DFT results

Formula & Symmetry & Case & Functional & Remark & Result & lab value \\
\hline
monoclinic lanthanum tantalate & - & V$_{O}$[0] (site 3 of 4), supercell of 24 atoms & vdW-DF-cx & - & computed maximum gap around the Fermi energy 2.551 eV; computed gap between the highest occupied and lowest unoccupied levels 0.212 eV & - \\
AuCrS2 & R-3m & - & r2SCAN & - & computed maximum gap around the Fermi energy 1.108 eV; computed gap between the highest occupied and lowest unoccupied levels 1.108 eV & - \\
ordered Si$_{0.5}$Ge$_{0.5}$ & #166 & - & HSE06 & - & computed maximum gap around the Fermi energy 1.091 eV; computed gap between the highest occupied and lowest unoccupied levels 1.091 eV & Si0.5Ge0.5 (alloy, amorphous): optical gap = 1.45 eV (film, hydrogenated a-Si,Ge:H, about 50 at.% Ge, glow discharge, Tauc plot) \\
rock-salt thallium iodide & - & - & PBE & - & computed maximum gap around the Fermi energy 2.162 eV; computed gap between the highest occupied and lowest unoccupied levels 2.162 eV & TlI (Cmcm): band gap = 2.79 eV \\
ordered Zr$_{0.25}$Ti$_{0.75}$O$_{2}$ & #1 & Li$_{i}$[0], supercell of 24 atoms & HSE06 & - & computed maximum gap around the Fermi energy 3.031 eV; computed gap between the highest occupied and lowest unoccupied levels 0.525 eV; total spin magnetic moment of the cell 1 μB; largest on-site spin moment 0.718 μB & - \\
ordered Mg$_{0.5}$Zn$_{0.5}$O & #156 & - & HSE06 & - & computed maximum gap around the Fermi energy 3.538 eV; computed gap between the highest occupied and lowest unoccupied levels 3.538 eV & Mg0.5Zn0.5O (alloy): band gap = 4.5 eV (film, metastable solid solution) \\
Sc$_{5}$YN$_{6}$ & #10 & - & r2SCAN & - & computed maximum gap around the Fermi energy 0.357 eV; computed gap between the highest occupied and lowest unoccupied levels 0.357 eV & - \\
rutile germanium dioxide & - & V$_{Ge}$[0], supercell of 24 atoms & PBE & doubtful: the moment doesn't fit the electron count, so bands are partly filled on this k-mesh & computed maximum gap around the Fermi energy 1.808 eV; computed gap between the highest occupied and lowest unoccupied levels 0.000 eV & undoped GeO2 (rutile, P42/mnm): band gap = 4.6 eV (single crystal, spectroscopic ellipsometry) \\
Cd$_{2}$SrAs$_{2}$ & #164 & Ca$_{Sr}$, 1 out of 6 & PBE0@PBE & - & computed maximum gap around the Fermi energy 1.421 eV; computed gap between the highest occupied and lowest unoccupied levels 1.421 eV & - \\
rhombohedral AlBiO$_{3}$ & - & V$_{O}$[0], supercell of 40 atoms & HSE06@PBE & - & computed maximum gap around the Fermi energy 1.760 eV; computed gap between the highest occupied and lowest unoccupied levels 1.560 eV & - \\
cadmium indate (CdIn$_{2}$O$_{4}$) & #141 & - & PBEsol & - & computed maximum gap around the Fermi energy 0.793 eV; computed gap between the highest occupied and lowest unoccupied levels 0.793 eV & - \\
sodium antimonite (NaSbO$_{2}$) & #15 & V$_{Sb}$[0], supercell of 32 atoms & r2SCAN & - & computed maximum gap around the Fermi energy 2.363 eV; computed gap between the highest occupied and lowest unoccupied levels 0.000 eV & - \\
ordered AlP$_{0.5}$As$_{0.5}$ & #156 & Cd$_{Al}$ (site 4 of 6), 1 out of 24 & r2SCAN+D3(BJ)-ATM & doubtful: the moment doesn't fit the electron count, so bands are partly filled on this k-mesh & computed maximum gap around the Fermi energy 1.510 eV; computed gap between the highest occupied and lowest unoccupied levels 0.000 eV & - \\
GeBi$_{2}$Sb$_{2}$Te$_{7}$ & #156 & In$_{Sb}$ (site 1 of 2), 1 out of 6 & HSE06@PBE & - & computed maximum gap around the Fermi energy 0.513 eV; computed gap between the highest occupied and lowest unoccupied levels 0.513 eV & - \\
ZnMg$_{5}$O$_{6}$ & #65 & Zn$_{Mg}$[0] (site 2 of 3), supercell of 24 atoms & LAK & - & computed maximum gap around the Fermi energy 3.607 eV; computed gap between the highest occupied and lowest unoccupied levels 3.607 eV & - \\
sillimanite (Al2SiO5) & Pnma & neutral He interstitial, 32-atom cell & HSE06+D3(BJ) & - & computed maximum gap around the Fermi energy 7.229 eV; computed gap between the highest occupied and lowest unoccupied levels 7.229 eV & undoped Al2SiO5 (Pnma): band gap = 9.1 eV (single crystal, XPS valence edge plus core-level electron energy loss onset) \\